YScTa<sub>2</sub>O<sub>8</sub> (yttrium scandium tantalum oxide) (P2, monoclinic) by PBEsol → average volume per atom 12.1 Å³/atom
cesium magnesium tribromide (CsMgBr3) (#194) by PET-MAD-S 1.6+D3(BJ) (machine-learned potential) → average volume per atom 31.9 Å³/atom
HfC (hafnium carbide) (P6<sub>3</sub>/mmc, hexagonal) by PBE → average volume per atom 14.9 Å³/atom
Y<sub>2</sub>ScInN<sub>4</sub> (yttrium scandium indium nitride) (R-3m, rhombohedral) by PBE → average volume per atom 13.5 Å³/atom
Au2Ge (I41/amd) by r2SCAN+SOC → average volume per atom 19.5 Å³/atom
PbCdSeTe (R3m, rhombohedral) by PBE → average volume per atom 29.3 Å³/atom
Pb<sub>5</sub>S<sub>4</sub>Se (Immm, orthorhombic) by PET-OMat-S (machine-learned potential) → average volume per atom 27.7 Å³/atom
intermetallic RuCuAl<sub>4</sub> (I422, tetragonal) by PBEsol → average volume per atom 15.0 Å³/atom
B2 ZrRu by PET-OMat-S (machine-learned potential) → average volume per atom 17.5 Å³/atom [experiment: volume = 17.16 Å³/atom (diffraction)]
Hf<sub>2</sub>SnPbSi<sub>4</sub>O<sub>16</sub> (Imm2, orthorhombic) by SevenNet-l3i5 (machine-learned potential) → average volume per atom 10.4 Å³/atom
YSbO<sub>4</sub> (P2/c, monoclinic) by MACE-MPA-0+D3(BJ) (machine-learned potential) → average volume per atom 12.8 Å³/atom
W<sub>2</sub>MoSi<sub>6</sub> (tungsten molybdenum silicide) (C222, orthorhombic) by PET-OMAD-S (machine-learned potential) → average volume per atom 13.3 Å³/atom